## Cu5Mg3O8 in Pm
SevenNet-0 (machine-learned potential) results
G_Hill: 17.80 GPa
isotropic Young's modulus in the Voigt–Reuss–Hill (VRH) scheme: 50.72 GPa
ν_VRH: 0.425
longitudinal acoustic velocity (polycrystalline average): 5.492 km/s
transverse acoustic velocity vT in polycrystalline form: 1.982 km/s
θD^el: 293.7 K

## w-boron nitride
DFT-PBEsol results
G_Hill: 389.2 GPa
isotropic Young's modulus in the Voigt–Reuss–Hill (VRH) scheme: 874.1 GPa
elastic stiffness constant C11: 951.6 GPa
elastic stiffness constant C12: 141.4 GPa
elastic stiffness constant C13: 61.26 GPa
experiment: BN (cubic (c-BN), F-43m): shear modulus 405 GPa; BN (hexagonal, P63/mmc): Young's modulus 84 GPa (ceramic)

## AlP6Y5 in P-6m2
PET-MAD-S 1.6+D3(BJ) (machine-learned potential) results
G_Hill: 16.71 GPa
isotropic Young's modulus in the Voigt–Reuss–Hill (VRH) scheme: 46.39 GPa
elastic stiffness constant C11: 91.02 GPa
elastic stiffness constant C12: 83.06 GPa
elastic stiffness constant C13: 26.46 GPa
elastic stiffness constant C33: 168.2 GPa

## BaBi2Pb2 in P-3m1
DFT-PBE results
G_Hill: 4.31 GPa
isotropic Young's modulus in the Voigt–Reuss–Hill (VRH) scheme: 12.18 GPa
elastic stiffness constant C11: 37.92 GPa
elastic stiffness constant C12: 33.89 GPa
elastic stiffness constant C13: 22.23 GPa
elastic stiffness constant C33: 19.10 GPa

## Al2AsP in R3m
GFN1-xTB (tight binding) results
G_Hill: 33.58 GPa
isotropic Young's modulus in the Voigt–Reuss–Hill (VRH) scheme: 86.62 GPa
elastic stiffness constant C11: 122.0 GPa
elastic stiffness constant C12: 47.34 GPa
elastic stiffness constant C13: 38.04 GPa
elastic stiffness constant C33: 127.5 GPa

## GaN7Sc6 in Immm
SevenNet-0+D3(BJ) (machine-learned potential) results
G_Hill: 119.0 GPa
isotropic Young's modulus in the Voigt–Reuss–Hill (VRH) scheme: 301.3 GPa

## Sb4Si3 in P31c
PET-OMat-S (machine-learned potential) results
G_Hill: 14.32 GPa
isotropic Young's modulus in the Voigt–Reuss–Hill (VRH) scheme: 37.94 GPa
elastic stiffness constant C11: 57.03 GPa
elastic stiffness constant C12: 25.37 GPa
elastic stiffness constant C13: 23.63 GPa
elastic stiffness constant C33: 65.29 GPa

## MoN2Ti in R-3m
PET-OMat-S (machine-learned potential) results
G_Hill: 95.06 GPa
isotropic Young's modulus in the Voigt–Reuss–Hill (VRH) scheme: 259.0 GPa
elastic stiffness constant C11: 434.9 GPa
elastic stiffness constant C12: 236.9 GPa
elastic stiffness constant C13: 276.0 GPa
elastic stiffness constant C33: 374.6 GPa

## gallium phosphide (GaP)
GFN1-xTB (tight binding) results
G_Hill: 39.47 GPa
isotropic Young's modulus in the Voigt–Reuss–Hill (VRH) scheme: 99.37 GPa
elastic stiffness constant C11: 105.6 GPa
elastic stiffness constant C12: 50.25 GPa
elastic stiffness constant C44: 50.09 GPa
ν_VRH: 0.259
experiment: shear modulus 55.3 GPa (isotropic average of measured elastic constants), Young's modulus 142.9 GPa (zincblende, isotropic polycrystal average), C11 141.2 GPa (zincblende, single crystal, 300 K, n-type, 1-8e16 cm-3), C12 62.53 GPa (zincblende, single crystal, 300 K, n-type, 1-8e16 cm-3), C44 70.3 GPa (cubic), Poisson's ratio 0.31 (single crystal)

## fluorite magnesium fluoride
BLYP results
G_Hill: 48.24 GPa
isotropic Young's modulus in the Voigt–Reuss–Hill (VRH) scheme: 126.9 GPa
elastic stiffness constant C11: 273.1 GPa
elastic stiffness constant C12: 35.38 GPa
elastic stiffness constant C44: 23.62 GPa
experiment: MgF2 (P42/mnm): shear modulus 54.7 GPa (298 K, ultrasonic pulse superposition), Young's modulus 137 GPa

## AgGa3La in I-4m2
PET-MAD-S 1.6 (machine-learned potential) results
G_Hill: 37.22 GPa
isotropic Young's modulus in the Voigt–Reuss–Hill (VRH) scheme: 95.90 GPa
elastic stiffness constant C11: 124.2 GPa
elastic stiffness constant C12: 43.34 GPa
elastic stiffness constant C13: 56.63 GPa
elastic stiffness constant C33: 118.7 GPa

## Al5Cu3Pt2 in P4/mmm
PET-OMat-S (machine-learned potential) results
G_Hill: 28.15 GPa
isotropic Young's modulus in the Voigt–Reuss–Hill (VRH) scheme: 79.01 GPa
elastic stiffness constant C11: 137.6 GPa
elastic stiffness constant C12: 131.8 GPa
elastic stiffness constant C13: 125.8 GPa
elastic stiffness constant C33: 211.5 GPa

## Ir3Mn2Ni3 in P4mm
PET-OMat-S (machine-learned potential) results
G_Hill: 121.6 GPa
isotropic Young's modulus in the Voigt–Reuss–Hill (VRH) scheme: 302.2 GPa
elastic stiffness constant C11: 318.5 GPa
elastic stiffness constant C12: 134.9 GPa
elastic stiffness constant C13: 145.9 GPa
elastic stiffness constant C33: 272.6 GPa

## strontium bromide (SrBr2) in Fm-3m, at the lattice parameters of SrCl2
DFT-PBE results
G_Hill: 14.21 GPa
isotropic Young's modulus in the Voigt–Reuss–Hill (VRH) scheme: 39.32 GPa
elastic stiffness constant C11: 96.98 GPa
elastic stiffness constant C12: 35.95 GPa
elastic stiffness constant C44: 8.04 GPa

## GeO4Te in Cmmm
SevenNet-l3i5 (machine-learned potential) results
G_Hill: 73.62 GPa
isotropic Young's modulus in the Voigt–Reuss–Hill (VRH) scheme: 194.2 GPa

## CoGePdSi in Pmn2_1
PET-OMat-S (machine-learned potential) results
G_Hill: 62.39 GPa
isotropic Young's modulus in the Voigt–Reuss–Hill (VRH) scheme: 164.6 GPa

## La2ZnSiO6 in P4/mmm
MACE-MPA-0+D3(BJ) (machine-learned potential) results
G_Hill: 93.35 GPa
isotropic Young's modulus in the Voigt–Reuss–Hill (VRH) scheme: 239.7 GPa
elastic stiffness constant C11: 308.9 GPa
elastic stiffness constant C12: 127.3 GPa
elastic stiffness constant C13: 118.0 GPa
elastic stiffness constant C33: 318.4 GPa

## CdSe2Zn in P-4m2
DFT-PBEsol results
G_Hill: 20.68 GPa
isotropic Young's modulus in the Voigt–Reuss–Hill (VRH) scheme: 55.51 GPa
elastic stiffness constant C11: 91.28 GPa
elastic stiffness constant C12: 32.00 GPa
elastic stiffness constant C13: 50.67 GPa

## rock-salt scandium nitride in Fm-3m
MACE-MPA-0 (machine-learned potential) results
G_Hill: 164.3 GPa
isotropic Young's modulus in the Voigt–Reuss–Hill (VRH) scheme: 383.8 GPa
elastic stiffness constant C11: 387.7 GPa
elastic stiffness constant C12: 94.82 GPa
elastic stiffness constant C44: 177.5 GPa
ν_VRH: 0.168

## tin telluride (SnTe) in R-3m, at the lattice parameters of GeTe
DFT-PBEsol results
G_Hill: 33.99 GPa
isotropic Young's modulus in the Voigt–Reuss–Hill (VRH) scheme: 90.90 GPa
ν_VRH: 0.337
longitudinal acoustic velocity (polycrystalline average): 4.255 km/s
transverse acoustic velocity vT in polycrystalline form: 2.108 km/s
θD^el: 235.6 K
experiment: unstrained SnTe (Fm-3m): shear modulus 20.8 GPa (isotropic average of measured elastic constants), Young's modulus 51.2 GPa (ultrasonic pulse echo), Poisson's ratio 0.267 (isotropic average of measured elastic constants), longitudinal speed of sound 3005 m/s, transverse speed of sound 1838 m/s; unstrained SnTe (cubic, Fm-3m): Debye temperature 132 K

## indium monotelluride (InTe) in P6_3/mmc, pressure: 2 GPa
PET-OMat-S+D3(BJ) (machine-learned potential) results
G_Hill: 10.03 GPa
isotropic Young's modulus in the Voigt–Reuss–Hill (VRH) scheme: 27.50 GPa
elastic stiffness constant C11: 56.01 GPa
elastic stiffness constant C12: 25.96 GPa
elastic stiffness constant C13: 22.06 GPa
elastic stiffness constant C33: 66.29 GPa

## HfTa2O6 in P-3m1
MACE-MPA-0 (machine-learned potential) results
remark: doubtful: it relaxed to a cell whose proportions differ from the given one's by over 8%
G_Hill: 75.14 GPa
isotropic Young's modulus in the Voigt–Reuss–Hill (VRH) scheme: 207.7 GPa
elastic stiffness constant C11: 388.1 GPa
elastic stiffness constant C12: 218.7 GPa
elastic stiffness constant C13: 270.6 GPa
elastic stiffness constant C33: 342.1 GPa

## rutile titanium dioxide in P4_2/mnm
DFT-PBEsol results
G_Hill: 112.1 GPa
isotropic Young's modulus in the Voigt–Reuss–Hill (VRH) scheme: 289.0 GPa
elastic stiffness constant C11: 278.0 GPa
elastic stiffness constant C12: 195.5 GPa
elastic stiffness constant C13: 162.1 GPa
experiment: shear modulus 113.1 GPa (rutile), Young's modulus 283 GPa (rutile, ceramic), C11 271.4 GPa (rutile, single crystal, 298 K, adiabatic), C12 176 GPa (rutile, single crystal, 293 K), C13 149.57 GPa (rutile, single crystal, 298 K)

## IrNi2Si6 in P-3m1
PET-OMat-S (machine-learned potential) results
G_Hill: 33.48 GPa
isotropic Young's modulus in the Voigt–Reuss–Hill (VRH) scheme: 93.67 GPa
elastic stiffness constant C11: 194.1 GPa
elastic stiffness constant C12: 127.0 GPa
elastic stiffness constant C13: 131.6 GPa
elastic stiffness constant C33: 226.7 GPa